Within HSE06 hybrid DFT, AuScS2 (R-3m) is found to have a calculated least direct gap of 3.12 eV, a density of 5.53 g/cm³ and an energy above competing phases of 15 meV/atom.
RhTa<sub>13</sub>O<sub>34</sub> (P-1, #2) was studied in HSE06 hybrid DFT, where its calculated least direct gap equals 3.41 eV.
Within HSE06 hybrid DFT, CuHg<sub>2</sub>AlS<sub>4</sub> (I-4, #82) is found to have a calculated least direct gap of 1.34 eV.
GaAlTeO<sub>6</sub> (P4<sub>2</sub>nm, #102) was studied in HSE06 hybrid DFT, where its calculated least direct gap equals 3.69 eV.
Within HSE06 hybrid DFT, CsGeSbS4 (P21) is found to have a calculated least direct gap of 2.83 eV.
Within r2SCAN+U, V<sub>2</sub>W<sub>2</sub>O<sub>11</sub> (P-1, #2) is found to have a calculated least direct gap of 1.65 eV.
Within r2SCAN+U, AgCu3O2 (Cmce) is found to have a calculated least direct gap of 0.72 eV.
Within HSE06 hybrid DFT, RbBaSb (F-43m) is found to have a calculated least direct gap of 2.31 eV and a calculated band gap with spin-orbit coupling of 2.05 eV.
Within HSE06 hybrid DFT, Li<sub>2</sub>YScSe<sub>2</sub>S<sub>2</sub> (R-3m, #166) is found to have a calculated least direct gap of 3.08 eV.
Within HSE06+D3, SnSbSeSF (C2/m, #12) is found to have a calculated least direct gap of 1.50 eV and a density of 5.51 g/cm³.
AuScO<sub>2</sub> (R-3m, #166) was studied in HSE06 hybrid DFT, where its calculated least direct gap equals 2.91 eV and its calculated band gap with spin-orbit coupling equals 2.65 eV.
GaAlS<sub>3</sub> (Cc, #9) was studied in HSE06 hybrid DFT, where its calculated least direct gap equals 3.36 eV.
Ca2InGa2GeSi2O12F (P21/m) was studied in HSE06 hybrid DFT, where its calculated least direct gap equals 5.21 eV.
BiCuO<sub>2</sub> (R-3m, #166) was studied in r2SCAN+U, where its calculated least direct gap equals 2.28 eV and its calculated band gap with spin-orbit coupling equals 0.69 eV.
MgSc2S4 (Fd-3m) was studied in HSE06 hybrid DFT, where its calculated least direct gap equals 2.61 eV. Experiment gives it a band gap of 3.0 eV (powder, 300 K, optical).
cobalt monoselenide (CoSe) (F-43m, #216) was studied in HSE06 hybrid DFT, where its calculated least direct gap equals 2.80 eV.
Bi<sub>2</sub>Se<sub>2</sub>S (Pnma, #62) was studied in r2SCAN meta-GGA, where its calculated least direct gap equals 1.36 eV.
Within HSE06 hybrid DFT, CdBeSe<sub>2</sub> (I-42d, #122) is found to have a calculated least direct gap of 2.78 eV, a calculated band gap with spin-orbit coupling of 2.66 eV, a density of 5.23 g/cm³ and an energy above competing phases of 35 meV/atom.
Within HSE06 hybrid DFT, orthorhombic ferrous disulfide is found to have a calculated least direct gap of 2.92 eV.
Mg<sub>13</sub>Se<sub>7</sub>S<sub>6</sub> (R-3m, #166) was studied in HSE06 hybrid DFT, where its calculated least direct gap equals 3.64 eV.
Within HSE06+D3, AgGe<sub>2</sub>AsP<sub>2</sub> (Cmc2<sub>1</sub>, #36) is found to have a calculated least direct gap of 1.41 eV, a density of 5.15 g/cm³ and an energy above competing phases of 81 meV/atom.
Tl<sub>2</sub>CuCdScTe<sub>4</sub> (C2/m, #12) was studied in HSE06 hybrid DFT, where its calculated least direct gap equals 1.60 eV.
Within r2SCAN meta-GGA, Cs<sub>6</sub>Cu<sub>2</sub>Si<sub>2</sub>Te<sub>7</sub>Se (Pm, #6) is found to have a calculated least direct gap of 1.64 eV.
Within HSE06 hybrid DFT, CaPo (P63/mmc) is found to have a calculated least direct gap of 2.40 eV.